MnTi2B2 (P4/mbm, tetragonal) | r2SCAN | theoretical electronic band gap 0.0 eV
Mn2MoB (Cmcm, orthorhombic) | r2SCAN | mean atomic volume 11 A^3/atom
MoLi2O3 (P-1, triclinic) | r²SCAN+U | density 4.61 g/cm^3 | energy above the lowest-energy combination of other phases 39 meV per atom [experiment: MoLi2O3 (α, cubic, Fm-3m): density = 4.89 g/cm³ (X-ray density, X-ray diffraction)]
ZnO2H2 (P2_1, monoclinic) | rev-vdW-DF2 | density 3.82 g/cm^3 | energy above the lowest-energy combination of other phases 46 meV per atom [experiment: ZnO2H2 (P212121): density = 3.082 g/cm³]
TiCa2O4 (P4_2/ncm, tetragonal) | r2SCAN | mean atomic volume 12 A^3/atom
Re3Zr4 (P6/mmm, hexagonal) | r2SCAN | resistivity ρ at 300 K 36 μΩ-cm
Sr(SCN)2 (P-4m2) | DD-r²SCANH with spin-orbit coupling | DD-r2SCANH minimum direct gap minus fundamental gap 0.05 eV
PbCO3 (R3m, rhombohedral) | PBEsol | mean atomic volume 13 A^3/atom [experiment: PbCO3 (Pnma): volume = 13.54 Å³/atom (diffraction)]